First-principles data

## ScCd2 (P6/mmm), at 3 GPa
vdW-DF-cx results
density of states within about 0.2 eV of the Fermi level: 0.699 states/eV per atom
mean Fermi velocity: 5.004 10⁵ m/s

## HfNi2Si2 (I4/mmm), under uniaxial strain of +2% in the [001] direction, other dimensions fixed
MACE-MPA-0 (machine-learned potential) results
energy relative to the unstrained cell: 4.181 meV/atom
uniaxial stress, positive in tension: 4.793 GPa

## Fe4Co3Pt (Cmmm)
PBE results
volume: 12 Å³/atom

## ordered Hf0.6Ti0.4O2 (I4/mmm), at the lattice parameters of Hf3Zr2O10
PBEsol results
remark: doubtful
mean electron effective mass: 1.33 m_e

## Sr2TiSnO6 (P4/mmm), at 3 GPa
PBEsol results
theoretical band gap: 3.0 eV

## TiW (Cmmm), under biaxial strain of -0.8% in the (010) plane
PBE results
density of states within about 0.2 eV of the Fermi level: 1.373 states/eV per atom
mean Fermi velocity: 4.041 10⁵ m/s
energy relative to the unstrained cell: 2.280 meV/atom
mean in-plane stress, positive in tension: -2.415 GPa

## ScAgGe (P-62m)
vdW-DF-C09 results
formation energy: -0.6 eV/atom

## magnesium germanium nitride (R-3m), ε_[0001] = +1.6%, uniaxial
PBE+D3+SOC results
theoretical smallest direct gap: 2.524 eV
experiment: MgGeN2 (Pna21): band gap 4.28 eV (film, optical transmittance)

## ordered PbS0.5Se0.5 (P3m1)
PET-OMat-S (machine-learned potential) results
formation energy: -0.5 eV/atom

## LaCu2 (P6/mmm), at 3 GPa
PBEsol results
lattice constant a: 4.241 Å
lattice constant c: 3.655 Å
density: 7.756 g/cm³
mean distance to the nearest neighbour: 2.651 Å
shortest distance from Cu to its first shell of neighbours: 2.449 Å
longest distance from Cu to its first shell of neighbours: 2.449 Å
experiment: LaCu2 (P6/mmm) at ambient pressure: a = 4.345, c = 3.819 Å (diffraction)

## WSSe, two-dimensional structure
PBE results
remark: without LO-TO splitting
highest zone-center phonon frequency: 403 cm-1

## AuLi5Cl6 (R3), ε_[0001] = +2.4%, uniaxial
PBE results
remark: doubtful
hole mass (harmonic mean over directions): 5.284 m_e